Calculations on rhombohedral As4CdGa4Se (No. 160) (+3% uniaxial strain along [11-20]) with PBEsol yield a cell volume per atom of 24.0 Å^3/atom. With LAK, we obtain for rhombohedral CaSe2Y (No. 166) (+4.5% biaxial strain in the (0001) plane) a cell volume per atom of 26.8 Å^3/atom. Calculations on SnO (Cmce) (at 4 GPa) with PET-OMat-S+D3(BJ) (machine-learned potential) yield a cell volume per atom of 15.5 Å^3/atom. In experiments on SnO (P4/nmm) at ambient pressure, the volume is 17.48 Å³/atom (diffraction). With PET-OMAD-S (machine-learned potential), we obtain for tetragonal S4VY (No. 88) a cell volume per atom of 20.8 Å^3/atom. With MACE-MPA-0+D3(BJ) (machine-learned potential), we obtain for AlO (P41212) a cell volume per atom of 15.1 Å^3/atom. Calculations on orthorhombic Al3Ni3Ru2Si2 (No. 38) (+2% biaxial strain in the (001) plane) with PBEsol yield a cell volume per atom of 12.2 Å^3/atom. Calculations on orthorhombic Se (selenium) (No. 67) with r²SCAN+D3(BJ) yield a cell volume per atom of 29.7 Å^3/atom. Measurements on Se (P21/c) find a volume of 30.13 Å³/atom (diffraction). Calculations on CuAs2O4 (P42/mbc) (-1.5% biaxial strain in the (110) plane) with r²SCAN+D3(BJ) yield a cell volume per atom of 14.1 Å^3/atom. Experimentally, unstrained CuAs2O4 (P42/mbc) has a volume of 14.65 Å³/atom (diffraction). Calculations on trigonal Ni2PdSn2 (No. 156) with OFR2 yield a cell volume per atom of 16.1 Å^3/atom. With PBEsol, we obtain for monoclinic Hf2NiPtSi4 (No. 6) (-1.5% biaxial strain in the (001) plane) a cell volume per atom of 14.5 Å^3/atom. Calculations on orthorhombic NiO2Sr (No. 63) with r2SCAN yield a cell volume per atom of 13.4 Å^3/atom. In the lab, it shows a volume of 14.34 Å³/atom (diffraction). Calculations on rhombohedral Be2CaF8Na2 (No. 166) with PET-MAD-S 1.6 (machine-learned potential) yield a cell volume per atom of 10.9 Å^3/atom.